DFT results

Within DFT (r2SCAN), Al1 As2 In3 Sb2 (C2, monoclinic) is found to have an average volume per atom of 30.1 Å^3/atom.
Within DFT (PBEsol), As1 Br4 I1 Sn4 (Cm, monoclinic) is found to have an average volume per atom of 33.0 Å^3/atom.
Ca1 In1 Ni2 Zn2 (P$\bar{3}$m1, trigonal) was studied in DFT (PBEsol), where its lowest ω$_{opt}$(Γ) (< 0 if imaginary) equals 95.89 1/cm.
delafossite PdCoO$_2$ (+1.6% biaxial strain in the (10-10) plane) was studied in hybrid DFT (HSE06), where its calculated band gap E$_g$ equals 0.00 eV. Experimentally, unstrained PdCoO2 (delafossite, R-3m) has a band gap of 0 eV (metallic, no gap).
Cd4 S1 Se2 Te1 (Amm2, orthorhombic) was studied in DFT (LDA), where its incompressibility equals 54 GPa.
Within hybrid DFT (HSE06), Ac1 In1 Li2 S1 Se3 (Cm, monoclinic) is found to have a calculated E$_g$^dir of 3.340 eV and a hole eff. mass (directional harmonic avg.) of 0.661 m_0.
Ba2 Bi1 La1 O6 (C2/m, monoclinic) (-4.5% uniaxial strain along [010], other dimensions held) was studied in hybrid DFT (HSE06), where its average nearest-neighbor distance ⟨d$_{NN}$⟩ equals 2.216 angstrom, its minimum first-shell distance around La equals 2.310 angstrom and its longest La bond length in the first coordination shell equals 2.382 angstrom.
Within MACE-MPA-0 (machine-learned potential), Cu2 Ga2 Y1 (I4/mmm, tetragonal) is found to have an E$_f$ of -0.43 eV per atom.
Within hybrid DFT (HSE06), In3 Ni3 Rh3 Sc1 Y2 (Imm2, orthorhombic) (+1% biaxial strain in the (010) plane) is found to have an electronic DOS in a window of about ±0.4 eV centered on the Fermi energy of 0.470 states/eV per atom, an energy difference ΔE with respect to the unstrained lattice of 2.517 meV per atom and an average in-plane stress (tensile positive) of 2.190 GPa.
Within hybrid DFT (HSE06), Ca1 O2 (C2/c, monoclinic) (remark: doubtful: it includes the strain energy of another functional's geometry) is found to have a ΔE relative to Immm of -7.80 meV per atom.
Within r2SCAN+rVV10, Al1 La2 Mg1 (P4/mmm, tetragonal) is found to have a ρ$_{0λ}$ within the basal plane of 25.36 10⁻¹⁶ Ω m² and a (ρλ)_c of 15.74 10⁻¹⁶ Ω m².
Within hybrid DFT (HSE06), Hf1 O4 Si1 (I4$_1$/amd, tetragonal) (-2% uniaxial strain along [110]) is found to have a calculated band gap E$_g$ of 7.21 eV. Measurements on unstrained Hf1 O4 Si1 (amorphous) find a band gap of 6.0 eV.
In2PSb (R3m) was studied in DFT (r2SCAN) (remark: doubtful: differences from other cells or methods may come from unequal k-meshes, smearings or other settings; without LO-TO splitting), where its top zone-centre optical mode equals 310 1/cm.
Ir5 Ni1 (P4/mmm, tetragonal) was studied in DFT (r2SCAN), where its electronic DOS in a window of about ±0.2 eV centered on the Fermi energy equals 0.935 states/eV per atom.
In1 Pd7 (Fm$\bar{3}$m, cubic) was studied in PET-MAD-S 1.6 (machine-learned potential), where its average volume per atom equals 15.4 Å^3/atom.
Within PET-OMat-S (machine-learned potential), Au2 Mo3 Ta1 (Amm2, orthorhombic) (remark: doubtful: the cell and its end members may not have kept one structure) is found to have a mixing enthalpy with respect to Fmmm Ta$_2$Au and Fmmm Mo$_2$Au of -37.45 meV per atom.